Computed values

LDA run on CdCl₂, atomically thin sheet, bilayer, 0° twist, Cl atop Cd finished: CBM depth below vacuum = 4.32 eV
PBE+D3(BJ) run on WMoSe2Te2 (space group P3m1) finished: average volume per atom = 21.9 Å3/atom
PBE+D3(BJ) run on In₂Te₃, atomically thin sheet finished: lattice constant a = 4.194 angstrom, nearest-neighbor distance averaged over all atoms = 2.922 angstrom, thickness d from the bottommost to the topmost atom = 7.050 angstrom
PBE+D3(BJ) run on ordered HfSTe₀.₅Se₀.₅ (space group P3m1), 4:4 superlattice finished: heat of formation = -1.38 eV atom⁻¹
LAK run on ordered Ta₀.₅Nb₀.₅N (space group Pmma) finished: N(E) within ~0.4 eV of EF = 0.147 states/eV per atom
PBEsol+D3 run on SnSSe, atomically thin sheet, bilayer, 0° twist, Se atop S (remark: doubtful) finished: ionization energy = 6.25 eV
r²SCAN run on cubic CsPbCl3 (space group Pm-3m) finished: average volume per atom = 36.1 Å3/atom; vs experiment: volume = 35.22 Å³/atom (diffraction)
PBEsol run on HgPbO₃ (space group R-3c) finished: average volume per atom = 14.1 Å3/atom
PBE run on PdRuFe₄ (space group Cmme), 2:2 superlattice (remark: doubtful) finished: magnetic moment per atom = 1.89 μB per atom
PBE run on otavite (CdCO₃) finished: electron band mass = 0.59 m₀
LDA run on SiGeN₂O (space group Cm), 1:1 superlattice (remark: doubtful) finished: hole effective mass (harmonic mean over directions) = 2.990 m₀
PBE run on Ni₇Sn₂Si₂ (space group P3m1), 2:2 superlattice finished: density = 7.919 g/cm^3, nearest-neighbor distance averaged over all atoms = 2.362 angstrom, lattice constant a = 4.094 angstrom, lattice parameter c = 10.17 angstrom, avg. distance from Sn to its 8 NNs = 2.602 angstrom, avg. distance from Si to its 8 NNs = 2.514 angstrom